| Formula | Symmetry | System | Theory | Remark | Result | observed |
|---|---|---|---|---|---|---|
| Cs2Au2Se3S | Amm2 | - | HSE | - | enthalpy of formation -0.7 eV per atom | - |
| BaIn₂ | Imma, No. 74 | - | r²SCAN | doubtful: the average over energy may be far from the value at the Fermi level itself, and can even change the other way | N(E) within ~0.4 eV of EF 0.255 states/eV per atom | - |
| Ta4GaC2As | P-6m2 | - | GGA-PBEsol | - | mean atomic volume 14 A^3/atom | - |
| Al₂SiS | I4̄2d, No. 122 | -1% uniaxial strain along [100] | r²SCAN | - | lowest optical-branch frequency at the BZ center (negative for an imaginary mode) 127.8 cm^-1; average κL at 300 K 24.54 W/m·K; phonon thermal conductivity perpendicular to the c-axis at 300 K 24.67 W/m·K; lattice thermal conductivity in the c direction at 300 K 24.28 W/m·K; isotopically pure lattice thermal conductivity κ_pure at 300 K, averaged over x, y and z 24.72 W/m·K | - |
| MgRh5 | P-62m | +2% biaxial strain in the (0001) plane | N12 | - | N(E) within ~0.2 eV of EF 1.321 states/eV per atom; elastic strain energy 12.80 meV per atom; average in-plane normal stress (+ tensile, − compressive) 6.952 GPa | - |
| AuGeAs₂ | C2/m, No. 12 | +2% biaxial strain in the (100) plane | r²SCAN | - | unit-cell edge length a 11.27 Å; lattice parameter b 3.736 Å; c-axis length 4.229 Å; density 8.332 g/cm^3; nearest-neighbor distance averaged over all atoms 2.567 Å; minimum first-shell distance around Au 2.534 Å | - |
| TiRu2Sb | P4/mmm | - | HSE | - | N(E) within ~0.2 eV of EF 0.393 states/eV per atom; mean carrier speed at the Fermi energy 4.156 10⁵ m/s | - |
| HfZrPtSe₆ | P3m1, No. 156 | - | GGA-PBEsol | doubtful: it includes the strain energy of another functional's geometry | enthalpy of formation -1.0 eV per atom | - |
| Nb2V3Al | R-3m | - | PBEsol+DMFT | - | max. long-lived d moment (PM state) 0.272 Bohr magnetons; largest equal-time local magnetic moment of any d shell 1.889 Bohr magnetons; effective mass enhancement 1.252 | - |
| NbCoMo₄ | Cmm2, No. 35 | - | HISS | - | calculated VBM–CBM gap 0.0 eV | - |
| RuIn₃ | P4₂/mnm, No. 136 | - | GGA-PBEsol | - | mean atomic volume 22 A^3/atom | - |
| MgCuPtZn₃ | Amm2, No. 38 | - | r²SCAN+SOC | - | N(E) within ~0.4 eV of EF 0.342 states/eV per atom; MgPt₂Zn₃–MgCu₂Zn₃ mixing energy (P6/mmm endmembers as reference) -27.47 meV per atom | - |
| Ba₂MgPd | R3m, No. 160 | - | GGA-PBEsol | - | mean atomic volume 39 A^3/atom | - |
| In₄AlGaP₂As₄ | Cm, No. 8 | - | PET-MAD-S 1.6+D3(BJ) (machine-learned potential) | without LO-TO splitting | maximum zone-center phonon frequency (no LO-TO splitting) 361 cm^-1 | - |
| Cu5InAl4 | P4/mmm | - | HSE | - | N(E) within ~0.2 eV of EF 0.229 states/eV per atom | - |
| HfTaF₆ | Fm3̄m, No. 225 | - | r²SCAN | doubtful: a missing or small moment may come from starting with too little spin, or none | density 5.579 g/cm^3; nearest-neighbor distance averaged over all atoms 2.052 Å; unit-cell edge length a 8.260 Å; avg. NN distance at the Ta site (6 neighbors) 2.082 Å | - |
| ZrSSe | P2₁/m, No. 11 | +1.5% biaxial strain in the (100) plane, other dimensions held | HSE06+D3 | - | lowest optical-branch frequency at the BZ center (negative for an imaginary mode) 63.73 cm^-1 | - |
| LaNi₂P₂ | I4/mmm, No. 139 | on the lattice of ZrNi2P2 | MACE-MPA-0 (machine-learned potential) | - | lowest optical-branch frequency at the BZ center (negative for an imaginary mode) 159.1 cm^-1 | - |
| MoP₂ | C2/m, No. 12 | +3% biaxial strain in the (001) plane | AM05 | - | N(E) within ~0.2 eV of EF 0.331 states/eV per atom | - |
| C₅N₄ | R3c, No. 161 | at 2 GPa | MACE-MPA-0+D3(BJ) (machine-learned potential) | - | lowest optical-branch frequency at the BZ center (negative for an imaginary mode) -35.41 cm^-1 | - |
| CaSc₂Ru | P4/mmm, No. 123 | - | r²SCAN | - | enthalpy of formation -0.3 eV per atom | - |
| Sr2SnO4 | Cmce | -2% biaxial strain in the (100) plane | HSE | - | lowest optical-branch frequency at the BZ center (negative for an imaginary mode) -33.51 cm^-1 | - |
| Hg4CdSe2Te3 | Imm2 | +1% biaxial strain in the (010) plane | r²SCAN | without LO-TO splitting | maximum zone-center phonon frequency (no LO-TO splitting) 164 cm^-1 | - |
| Ti3Nb3C4Si2 | P3m1 | - | HSE | - | calculated VBM–CBM gap 0.0 eV | - |
| NaK2I3 | I4/mmm | - | PET-MAD-S 1.6 (machine-learned potential) | - | enthalpy of formation -1.7 eV per atom | - |
| CrFe₂Ni | P4/mmm, No. 123 | at 2.5 GPa | GGA-PBEsol | doubtful | lowest optical-branch frequency at the BZ center (negative for an imaginary mode) 185.2 cm^-1 | - |
| Rb₃AlGa₂Bi₃H₃ | R3, No. 146 | - | DFT-LDA | doubtful: the gap is so narrow that the bands may be inverted | hole effective mass mh* harmonically averaged over directions 0.045 m0 | - |
| Sc₂ZrNbGe₂ | P4̄m2, No. 115 | - | LDA+SOC | - | N(E) within ~0.2 eV of EF 0.867 states/eV per atom | - |
| Nb₅Fe | P4/mmm, No. 123 | - | r²SCAN | - | N(E) within ~0.4 eV of EF 1.001 states/eV per atom; spin polarisation of the electronic states near the Fermi level 7.13 %; max. atomic spin moment ms 2.054 Bohr magnetons | - |
| Na₃TeF | Pm3̄m, No. 221 | at 2 GPa | G0W0+BSE | - | n_BSE(589 nm) 2.160 | - |
| Cd₂Sn₂SSe₃ | Pmm2, No. 25 | on the lattice of Pb2Sn2SSe3 | r²SCAN | - | nearest-neighbor distance averaged over all atoms 2.757 Å; avg. NN distance at the Cd site (6 neighbors) 2.948 Å | - |
| B8 MgTe | - | - | GGA-PBEsol | - | calculated VBM–CBM gap 0.8 eV | MgTe (F-43m): band gap = 3.67 eV (2 K) |